Compound	Space group	Case	Theory	Remark	Result	experiment
Y₃Sc₂InSb₆	P3m1, #156	-	PET-OMAD-S (machine-learned potential)	-	ΔE_f -0.87 eV/atom	-
MgHgZn₂O₄	Ima2, #46	-	MACE-MPA-0 (machine-learned potential)	-	lowest optical phonon frequency at Γ (imaginary shown as negative) 27.22 cm^-1	-
A15 Mo₃Ir	-	-	MACE-MPA-0 (machine-learned potential)	-	mean atomic volume 15.2 Å³ per atom	-
BaSrTiHfO₆	I-4, #82	+2% biaxial strain in the (110) plane, other dimensions held	PET-MAD-S 1.6 (machine-learned potential)	-	energy difference ΔE with respect to the unstrained lattice 12.30 meV/atom; mean in-plane stress σ_∥ (positive = tensile) 6.757 GPa	-
Ga2S2Te	I41md	-	GGA-PBE	-	mean atomic volume 27.0 Å³ per atom	-
HfZr₃O₈	Pm, #6	-2.4% biaxial strain in the (001) plane	DFT-LDA	doubtful	average electron effective mass 3.12 m_0	-
cubic diamond (carbon)	-	-1% biaxial strain in the (111) plane	PET-OMat-S (machine-learned potential)	-	mean atomic volume 5.6 Å³ per atom	unstrained C (Fd-3m): volume 5.67 Å³/atom (293 K, diffraction)
PdNiIn₃	P3m1, #156	-1.5% uniaxial strain along [0001]	GGA-PBEsol	-	a-axis lattice constant 4.459 Å; cell length c 5.344 Å; mass density 9.195 g/cm³; average nearest-neighbour interatomic distance 2.660 Å; shortest bond length from In to its first coordination sphere 2.652 Å; largest In–ligand distance in the first coordination shell 3.289 Å	-